First-principles data

rev-vdW-DF2 gives a two-dimensional (2D) nanosheet of rhombohedral GeSb2Se2Te2 [R3m, no. 160] (2-layer slab) (remark: doubtful) an E_vac − E_CBM of 4.89 eV.
SevenNet-0 (machine-learned potential) predicts that orthorhombic PdIrSi2 [Pmn2_1, no. 31] (remark: doubtful: it relaxed to a cell whose proportions differ from the given one's by over 8%) has a compression modulus of 143 GPa.
PBEsol predicts that trigonal NbTaC (11-20) [P3m1, no. 156] (7.8 Å slab) has a mean nearest-neighbour (NN) spacing of 2.112 Å, an extent of the slab's atomic coordinates along the surface normal of 6.067 Å and a shortest interatomic distance of 2.082 Å.
PBEsol predicts that PbGe4C5 [R3m] has a theoretical density of 7.098 g cm⁻³, a mean nearest-neighbour (NN) spacing of 1.989 Å, a cell length a of 3.321 Å, a unit cell dimension c of 41.00 Å and an avg. distance from Ge to its 4 NNs of 2.006 Å.
PBEsol predicts that orthorhombic GeZnSnO4 [Imma, no. 74] has a theoretical density of 5.925 g cm⁻³, a mean nearest-neighbour (NN) spacing of 2.058 Å, a cell length a of 6.124 Å, a lattice parameter b of 6.452 Å, a unit cell dimension c of 9.098 Å and an avg. distance from Ge to its 6 NNs of 2.274 Å.
vdW-DF-C09 gives tetragonal VLuS4 [I4_1/amd, no. 141] a volume per atom of 22.5 Å3/atom.
PBEsol predicts that a neutral Ga-on-Mg antisite in MgGaN [P4/nmm] (24-atom cell) has an average outward breathing displacement of the defect's nearest neighbours of -0.070 Å and a largest displacement of a host atom of 0.149 Å.
PBE+D3(BJ) gives Pb substituting for In (site 4 of 4) in In2GaP2As [P3m1] (1 in 12) (remark: doubtful) a total spin magnetic moment of the cell of 0.375 Bohr magnetons and a maximum site-projected spin moment of 0.085 Bohr magnetons.
MACE-MPA-0 (machine-learned potential) gives hexagonal FeSc6Sb2 [P-62m, no. 189] an E_form of -0.58 eV/atom.
PBE+D3(BJ) gives a neutral nitrogen vacancy defect (VN) (site 1 of 2) in beta-silicon nitride [P6_3/m, no. 176] (28 atoms per supercell) a calculated maximum bandgap in the neighbourhood of the Fermi energy of 2.274 eV and a calculated gap between the highest occupied and lowest unoccupied levels of 0.000 eV. Measurements on undoped Si3N4 (amorphous) find a band gap of 5.0 eV (stoichiometric).
PBEsol predicts that orthorhombic WTa3N4 [Imm2, no. 44] has a volume per atom of 10.5 Å3/atom.
PBEsol predicts that orthorhombic BAlNP [Pmc2_1, no. 26] has an E_form of -0.63 eV/atom.
r2SCAN gives a neutral Ge vacancy (site 4 of 5) in SnGe5N8 [Pm] (28-atom cell, from the pure elements) a formation enthalpy of 8.89 eV.
WC predicts that zinc-blende gallium arsenide (110) [F-43m, no. 216] (12.1 Å slab) has an ionization energy of 4.92 eV. In experiments on the (110) surface of GaAs (F-43m), the ionisation energy is 5.4 eV (single crystal, (110) face, cleaved surface, photoelectric yield spectra).
PBE predicts that wurtzite magnesium oxide (10-10) (14.3 Å slab) has an ionization energy of 5.19 eV. As measured, MgO (Fm-3m) has an ionisation energy of 9.1 eV (UPS).
PBE predicts that the (001) surface of SiGe [C2/c] (13.9 Å film, hydrogen-capped) (remark: doubtful: it includes the strain energy of another functional's geometry) has an excess energy per unit surface area vs. the bulk and free H2 molecules of 0.540 J/m^2.
PBEsol gives tetragonal RhNb (110) [P4/mmm, no. 123] (4.0 Å slab) a near-Fermi-level density of states (DOS, window half-width ≈ 0.2 eV) of 1.207 states/eV per atom.
LDA gives the (010) surface of ScAl3N4 [Cm] (8.1 Å film) an ionization energy of 5.16 eV.
PBEsol gives In2Ga3AlSb6 [Cm] an E_form of -0.08 eV/atom.
PBEsol predicts that the (110) facet of tetragonal SiTe2 (silicon ditelluride) [I-42d, no. 122] (15.5 Å slab) has an ionization energy of 5.44 eV.
LDA predicts that a two-dimensional (2D) nanosheet of monoclinic HfSSe [C2/m, no. 12] (2-layer slab) has a calculated bandgap of 0.55 eV.
PBE predicts that CoAgCu [P21/m] has a calculated bandgap of 0.00 eV.
PBE+D3 gives monoclinic GeSiP2 [Cm, no. 8] (remark: doubtful: it includes the strain energy of another functional's geometry) an E_form of -0.08 eV/atom.
PBEsol predicts that the (001) facet of orthorhombic TiO2 (titanium dioxide) [Pnma, no. 62] (13.5 Å slab) has an ionization energy of 6.65 eV. In the lab, TiO2 (P42/mnm) shows an ionisation energy of 7.57 eV (single crystal, (001) face, UPS work function plus XPS valence-band edge).
r2SCAN predicts that Ta substituting for Ti in ZrTiO4 [I-4m2] (under -1% of biaxial strain in the (001) plane, 1 in 5) (remark: doubtful) has a total spin magnetic moment of the cell of 0.125 Bohr magnetons and a maximum site-projected spin moment of 0.023 Bohr magnetons.
PET-OMat-S+D3(BJ) (machine-learned potential) gives a neutral Mo vacancy (site 3 of 4) in Mo4S7Se [P3m1] (48-atom cell, from the pure elements) a formation enthalpy of 5.51 eV.
SevenNet-l3i5 (machine-learned potential) predicts that orthorhombic Mo4Ta (010) [Fmmm, no. 69] (6.8 Å slab) has a surface energy σ of 2.28 J/m^2.
rev-vdW-DF2 gives a neutral hydrogen interstitial defect (H_i) in trigonal Sn2Ge5Si [P3m1, no. 156] (vs. pure elements, 32 atoms/cell) (remark: doubtful: it includes the strain energy of another functional's geometry) a formation enthalpy of 1.26 eV.
HSE06@PBE predicts that the (010) surface of Si2GeN4 [P21/m] (4.4 Å film) has a calculated minimum direct band gap of 2.020 eV.
vdW-DF2 gives tin substituting for yttrium (SnY) in cubic YF3 (yttrium fluoride) [Pm-3m, no. 221] (1-in-8 replacement) (remark: doubtful) a total spin magnetic moment of the cell of 0.457 Bohr magnetons and a maximum site-projected spin moment of 0.171 Bohr magnetons.
MACE-MPA-0 (machine-learned potential) gives Li4TaNb3O12 [R3] a G_H of 56.60 GPa, a VRH Young's modulus of 142.9 GPa, a Γ-point frequency of the computational cell's topmost phonon branch of 867.2 cm⁻¹, a formation energy referenced to the R3c phases of LiTaO3 and LiNbO3 of -4.057 meV atom⁻¹, a Hill-averaged Poisson ratio of 0.263 and a longitudinal wave velocity of the polycrystalline aggregate of 5.872 km/s.
PBE gives monoclinic Al5GaAs6 (100) [C2/m, no. 12] (6.7 Å slab) a surface energy σ of 0.54 J/m^2.